DFT results

| compound | space group | case | method | remark | result | measured |
|---|---|---|---|---|---|---|
| HMgOF | Pmn21 | - | DFT-PBEsol | - | volume per atom 8.7 A^3/atom | HMgOF (Pnma): volume = 9.10 Å³/atom (diffraction) |
| AuV8 | I4/mmm | - | PET-MAD-S 1.6 (machine-learned potential) | - | volume per atom 13.7 A^3/atom | - |
| Ag2Se | Cmcm | - | hybrid DFT (HSE06) | - | Debye temperature from elastic constants 121.4 K | Ag2Se (P212121): Debye temperature = 141 K (298 K) |
| FeCrNa6Si2C2O14 | Pm | - | hybrid DFT (HSE06) | not the ground state | magnetic moment 0.31 μB/atom | - |
| Li4BaSb2 | R-3m | - | hybrid DFT (HSE06) | - | E_f -0.90 eV per atom | - |
| CaYAu2Sn2 | P-3m1 | - | DFT-PBEsol | - | C33 59.53 GPa; C44 30.12 GPa; VRH Poisson's ratio 0.281; polycrystalline longitudinal sound velocity 3.372 km/s; vt (polycrystal) 1.862 km/s; Debye temperature from elastic constants 216.3 K | - |
| AuNa4H3 | Fmmm | - | hybrid DFT (HSE06) | - | calculated electronic band gap 1.76 eV | - |
| Ti2In2O7 | C2/m | - | DFT-PBEsol | - | conduction-band effective mass 0.82 m0 | - |
| NiHgC4N4S4 | I-4 | - | MACE-MPA-0 (machine-learned potential) | - | minimum optical phonon frequency ω_min at the Γ point (imaginary modes negative) 28.75 cm^-1 | - |
| Pt3Nb | Pm-3m | on the lattice of NbIr3 | hybrid DFT (HSE06) | - | C44 104.0 GPa; VRH Poisson's ratio 0.379; polycrystalline longitudinal sound velocity 5.083 km/s; vt (polycrystal) 2.242 km/s; Debye temperature from elastic constants 308.3 K | - |
| CsGeO6Cl | P312 | +1.6% uniaxial strain along [11-20] | hybrid DFT (HSE06) | - | calculated lowest direct bandgap 4.276 eV; energy relative to the unstrained structure 1.778 meV/atom; axial stress under uniaxial loading (tensile positive) 2.633 GPa | - |
| cubic PbCsBr3 | - | - | PET-MAD-S 1.6 (machine-learned potential) | - | polycrystalline longitudinal sound velocity 2.598 km/s; vt (polycrystal) 1.347 km/s; Debye temperature from elastic constants 129.3 K | - |
| C5H5BO4 | P21/c | - | vdW-DF | doubtful | conduction-band effective mass 6.51 m0 | - |
| C8H7BrO2 | P-1 | +2% biaxial strain in the (001) plane, other dimensions held | r2SCAN+D3(BJ) | - | energy relative to the unstrained structure 0.572 meV/atom; average of the two in-plane principal stresses (tension taken as positive) 0.373 GPa | - |
| MoMnFeZn | F-43m | on the lattice of MoMnFeAl | DFT-PBEsol | - | C12 202.7 GPa; C44 131.8 GPa; largest single-site spin moment (m_max) 0.723 μB; VRH Poisson's ratio 0.326; polycrystalline longitudinal sound velocity 6.286 km/s; vt (polycrystal) 3.191 km/s | - |
| PbCdSnTe3 | P3m1 | +2.4% biaxial strain in the (0001) plane | hybrid DFT (HSE06) | - | calculated lowest direct bandgap 0.890 eV | - |
| Ni5Co3 | P4/mmm | - | MACE-MPA-0 (machine-learned potential) | - | volume per atom 11.0 A^3/atom | - |
| Sb2S7 | P-1 | -3% biaxial strain in the (001) plane, other dimensions held | rev-vdW-DF2 | - | energy relative to the unstrained structure 7.839 meV/atom; average of the two in-plane principal stresses (tension taken as positive) -1.639 GPa | - |
| InPt7 | Fm-3m | - | DFT (r2SCAN) | - | density 19.56 g/cm^3; ⟨dNN⟩ 2.811 Å; unit-cell edge length a 7.952 Å; ⟨d⟩ from the Pt site to its 12 NNs 2.811 Å | - |
| Al3Ni5 | P3m1 | no spin | DFT-PBEsol | - | unit-cell edge length a 2.638 Å; cell length c 15.78 Å; density 6.535 g/cm^3; ⟨dNN⟩ 2.431 Å | Al3Ni5 (Cmmm): density = 6.7 g/cm³ |
| MnLaGe | P4/nmm | -1% uniaxial strain along [001] | hybrid DFT (HSE06) | - | magnetic moment 1.26 μB/atom | - |
| AlTi5ZrAs2 | Amm2 | - | DFT (r2SCAN) | - | density of electronic states g(E) within roughly 0.2 eV on either side of the Fermi level 0.399 states/eV per atom | - |
| SnCoMg2 | P6_3/mmc | - | PET-OMat-S (machine-learned potential) | - | E_f -0.11 eV per atom | - |
| Ti4PdCu | Cmmm | - | PBEsol+DMFT | - | max. long-lived d moment (PM state) 0.112 μB; max. instantaneous d moment 1.671 μB; QP mass enhancement 1.161 | - |
| MgBa2N6Ge6O6 | R-3 | - | SevenNet-l3i5 (machine-learned potential) | - | volume per atom 16.1 A^3/atom | - |
| BiSrPbSbO6 | F-43m | - | hybrid DFT (HSE06) | - | volume per atom 15.2 A^3/atom | - |
| Zn3MgHg2S6 | Pm | - | DFT (r2SCAN) | - | calculated electronic band gap 1.25 eV | - |
| Cr7Ge | Pm-3 | - | hybrid DFT (HSE06) | - | volume per atom 11.4 A^3/atom | - |
| Ni3Au2Zn3 | P-4m2 | -0.75% uniaxial strain along [001] | DFT-PBEsol | - | volume per atom 13.0 A^3/atom | - |
| In3VTi4 | I4/mmm | +1% uniaxial strain along [100] | PET-OMAD-S (machine-learned potential) | - | axial stress under uniaxial loading (tensile positive) 0.089 GPa | - |
| CoTa3 | Cmcm | on the lattice of Ta3Rh | DFT (r2SCAN) | - | magnetic moment 0.30 μB/atom | - |
| PbAu4Ca5 | P4/mmm | - | DFT (r2SCAN) | - | volume per atom 24.8 A^3/atom | - |